DFT results

## K2S2O5 (P21/m), (010) surface, 12.3 Å film
vdW-DF2 results
electron affinity: 2.94 eV

## CaIrO3 (Cmcm)
DFT-PBEsol results
lattice constant a: 3.173 Å
lattice constant b: 9.676 Å
lattice constant c: 7.248 Å
density: 8.365 g/cm³
mean distance to the nearest neighbour: 2.061 Å
shortest distance between two atoms: 1.961 Å
expt.: a = 3.147, b = 9.863, c = 7.299 Å (post-perovskite, Cmcm setting, quoted from earlier work, on the paper's own axes)

## trigonal GeSi5C5Sn (P3), Si-site vanadium (site 1 of 3), sublattice concentration 1/15
DFT (LDA) results
remark: doubtful: it includes the strain energy of another functional's geometry
substitution energy: 1.88 eV

## cubic BeZn3Se4 (P-43m)
DFT-HSE06 results
bulk modulus: 66 GPa

## Sn3GeO8 (Pmmm), neutral O vacancy (site 4 of 4), 24-atom cell, from the pure elements
DFT-r2SCAN results
defect formation energy: 4.61 eV

## monoclinic ordered GeS0.125Se0.875 (Pm), Se-site Br (Br_Se) (site 3 of 5), sublattice concentration 1/14
r²SCAN+rVV10 results
substitution energy: 0.60 eV

## rhombohedral La2PbSnO6 (R3)
DFT-HSE06 results
mean electron mass: 1.32 electron masses

## Li2H6S3O (Cm)
HSEsol results
calculated band gap: 4.69 eV